DFT results

We ran rMS-RPBEl on cubic DyAg2In (Fm-3m, no. 225) and found that its formation enthalpy is -0.33 eV per atom.

We ran DFT-PBEsol on Co5GeSi4 (P4/m) and found that its formation enthalpy is -0.43 eV per atom.

When orthorhombic Cs4Ca2Cl4IBr3 (Amm2, no. 38) is calculated with MACE-MPA-0 (machine-learned potential), the formation enthalpy is -2.18 eV per atom.

We ran DFT-r2SCAN on K2NaCuF6 (Fm-3m) (remark: not the ground state) and found that its formation enthalpy is -2.61 eV per atom.

We ran PET-OMat-S (machine-learned potential) on trigonal CoNiCu4 (P3m1, no. 156) and found that its formation enthalpy is 0.03 eV per atom.

We ran DFT-r2SCAN on Y3Ge2 (P4/mbm) and found that its formation enthalpy is -0.91 eV per atom.

When tetragonal Fe5CoRh2 (I4/mmm, no. 139) is calculated with DFT-HSE06 (remark: doubtful: it includes the strain energy of another functional's geometry), the formation enthalpy is -0.40 eV per atom.

When trigonal MgZn2O3 (P-3m1, no. 164) is calculated with r²SCAN+D3(BJ), the formation enthalpy is -2.05 eV per atom.

When tetragonal MgIrZn (I4mm, no. 107) is calculated with DFT-HSE06 (remark: doubtful: it includes the strain energy of another functional's geometry), the formation enthalpy is -0.37 eV per atom.

When rhombohedral Cs3Rb2AuBi2 (R-3m, no. 166) is calculated with DFT-r2SCAN, the formation enthalpy is -0.55 eV per atom.

When tetragonal Mg4Ag4BiSb3 (I4mm, no. 107) is calculated with DFT-HSE06 (remark: doubtful: it includes the strain energy of another functional's geometry), the formation enthalpy is -0.25 eV per atom.

We ran rMS-RPBEl on Ni3V2O8 (Cmce) (remark: doubtful: it includes the strain energy of another functional's geometry) and found that its formation enthalpy is -1.56 eV per atom.

We ran DFT (LDA) on monoclinic Zn3CdHg2O6 (Cm, no. 8) (remark: doubtful: it includes the strain energy of another functional's geometry) and found that its formation enthalpy is -1.17 eV per atom.

We ran DFT-r2SCAN on orthorhombic Y3GaSe6 (Cmc21, no. 36) and found that its formation enthalpy is -1.82 eV per atom.

We ran DFT-r2SCAN on ThNp3O4Se4 (I4mm) (remark: doubtful: it includes the strain energy of another functional's geometry) and found that its formation enthalpy is -2.81 eV per atom.

When monoclinic FrRbO4 (C2/m, no. 12) is calculated with DFT-HSE06 (remark: doubtful: it includes the strain energy of another functional's geometry), the formation enthalpy is -0.44 eV per atom.

We ran PET-OMat-S (machine-learned potential) on Nb2Fe (I4/mmm) and found that its formation enthalpy is 0.03 eV per atom.

When monoclinic Zr2TiPdTe8 (Pm, no. 6) is calculated with DFT-HSE06 (remark: doubtful: it includes the strain energy of another functional's geometry), the formation enthalpy is -0.80 eV per atom.

We ran PET-OMAD-S (machine-learned potential) on orthorhombic KNaC2 (Pnma, no. 62) and found that its formation enthalpy is 0.28 eV per atom.

We ran DFT-r2SCAN on hexagonal CaAlAsO (P63mc, no. 186) and found that its formation enthalpy is -2.08 eV per atom.

We ran DFT-PBEsol on ScInAl6N8 (C2/m) and found that its formation enthalpy is -1.21 eV per atom.

We ran MACE-MPA-0 (machine-learned potential) on trigonal Co2Ga2Sn (P-3m1, no. 164) and found that its formation enthalpy is -0.17 eV per atom.

Experiment gives SrWO4 (I41/a) a formation enthalpy of -1639 kJ/mol (298 K, Barin's thermochemical tables). When monoclinic SrWO4 (P2/c, no. 13) is calculated with DFT-r2SCAN (remark: doubtful: it includes the strain energy of another functional's geometry), the formation enthalpy is -2.83 eV per atom.

When orthorhombic Cd2Hg3S3Se2 (Imm2, no. 44) is calculated with r²SCAN+D3(BJ)-ATM, the formation enthalpy is -0.47 eV per atom.